Computed values

Crystal & Symmetry & Case & Theory & Remark & Volume [Å³/atom] & measured \\
\hline
tantalum ditelluride & P6$_3$/mmc, #194 & - & rev-vdW-DF2 & - & 26.7 & TaTe2 (C2/m): volume = 26.32 Å³/atom (diffraction) \\
Br4 Cl2 In1 Lu1 & C2, #5 & - & rev-vdW-DF2 & - & 30.9 & - \\
hcp cadmium metal & - & under 4.5 GPa & rSCAN & doubtful: the k-mesh, or the interpolation on it, may be too coarse & 20.1 & Cd (P63/mmc) at ambient pressure: volume = 21.59 Å³/atom (diffraction) \\
tetraarsenic pentasulfide & P2$_1$/m, #11 & - & rev-vdW-DF2 & - & 24.6 & volume = 25.17 Å³/atom (diffraction) \\